ScMoIBr5 (space group Pmma) was studied in r²SCAN+U+rVV10, where its net magnetization equals 0.0 μ_B/atom. CaSnF6 (space group Cmcm) was studied in DFT-r2SCAN, where its formation energy from the elements equals -3.3 eV atom⁻¹. In the lab, Li2Pt (P6/mmm) shows a volume of 13.46 Å³/atom (diffraction). Within DFT (LDA), Li2Pt (space group P6/mmm) (compare: elements) is found to have a volume in the local-density approximation of 12.60 A^3/atom and a formation energy in the local density approximation of -0.536 eV atom⁻¹. Within r²SCAN+rVV10, AlGeSe (space group P-3m1) (remark: the crystal is unstable) is found to have a reaction energy ΔE_rxn for decomposition releasing Se(s) of 1.73 eV per Se atom. Within DFT-r2SCAN, Hf3Ni2Be7 (space group R-3m) is found to have a formation energy from the elements of -0.2 eV atom⁻¹. Cs2NbVBr6 (space group P-3m1) was studied in r²SCAN+U+rVV10, where its largest atomic magnetic moment equals 2.48 μB and its μ_0M_s equals 0.00 T. In experiments on Si3N4 (P63/m), the density is 3200 kg/m³ (β). In experiments on Si3N4 (α, P31c), the cohesive energy is 3993.2 kJ/mol. beta-trisilicon tetranitride was studied in DFT-r2SCAN, where its density equals 3.20 g cm⁻³ and its cohesive energy per atom equals 6.02 eV atom⁻¹. NaHfON (space group R-3m) was studied in DFT-HSE06, where its calculated E_g equals 4.8 eV. Measurements on BaFeF5 (phase not stated) find a density of 4.49 g/cm³ (tetragonal, directly measured density). Within DFT-r2SCAN, BaFeF5 (space group Cm) is found to have a density of 4.64 g cm⁻³ and a cohesive energy per atom of 4.85 eV atom⁻¹. MgBe3SiC3 (space group P21/m) was studied in DFT-r2SCAN, where its net magnetization equals 0.0 μ_B/atom. PtSiS (space group P21) was studied in r²SCANh, where its calculated minimum direct energy gap equals 1.92 eV. Within DFT-r2SCAN, Mn2RhP2 (space group P-4m2) is found to have a largest atomic magnetic moment of 3.27 μB, a μ_0M_s of 0.00 T, a Fermi-level spin polarization magnitude of 0.0 % and a magnetic energy difference ΔE = E_other − E_FM (lowest-energy other order) of -9 meV per magnetic atom.